DFT results

PET-MAD-S 1.6 (machine-learned potential) predicts that TiV3 (space group P4/nmm, tetragonal) has a mean atomic volume of 14 A^3/atom.

DFT (r2SCAN) predicts that Hf2ZrGeN4O2 (space group P4mm, tetragonal) ((2+2) SL) has a mean atomic volume of 16 A^3/atom.

DFT (r2SCAN) gives HfZr2Pt3 (space group Immm, orthorhombic) a mean atomic volume of 19 A^3/atom.

hybrid DFT (HSE06) gives La2SeSF2 (space group P4mm, tetragonal) ((1+1) SL) a mean atomic volume of 20 A^3/atom.

DFT (r2SCAN) predicts that Hf3Te2Se (space group R32, rhombohedral) has a mean atomic volume of 22 A^3/atom.

hybrid DFT (HSE06) gives rock-salt PbSe (space group Fm-3m) a mean atomic volume of 29 A^3/atom. Experiment gives it a volume of 28.45 Å³/atom (120 K, diffraction).

hybrid DFT (HSE06) gives V6PdPt (space group P-4m2, tetragonal) ((2+2) SL) a mean atomic volume of 13 A^3/atom.

PET-OMat-S (machine-learned potential) gives Zr6SnPb (space group P-6m2, hexagonal) ((1+1) SL) a mean atomic volume of 23 A^3/atom.

HSE12s predicts that PtAlIn (space group P4/nmm, tetragonal) ((1+1) SL) has a mean atomic volume of 19 A^3/atom.

DFT (PBEsol) predicts that HfFeIr2Co2AlGa (space group P-4m2, tetragonal) ((1+1) SL) has a mean atomic volume of 14 A^3/atom.

r2SCAN+rVV10 gives Ba2La4FeCo (space group R3m, rhombohedral) ((2+2) SL) a mean atomic volume of 36 A^3/atom.

DFT (PBEsol) gives Cs2CaMgSb2 (space group P-4m2) a mean atomic volume of 38 A^3/atom.

DFT (PBEsol) gives potassium tetrachloroaurate (space group C2/c, monoclinic) a mean atomic volume of 27 A^3/atom. Experimentally, KAuCl4 (P21/c) has a volume of 27.61 Å³/atom (diffraction).

DFT (PBEsol) gives Al2PBi (space group R-3m) a mean atomic volume of 20 A^3/atom.

PET-MAD-S 1.6 (machine-learned potential) gives Nb3Te (space group Pm-3n) a mean atomic volume of 18 A^3/atom.

PET-OMat-S (machine-learned potential) predicts that Hf2V2FeRuNi2 (space group Pmm2) (2 + 2 superlattice) has a mean atomic volume of 14 A^3/atom.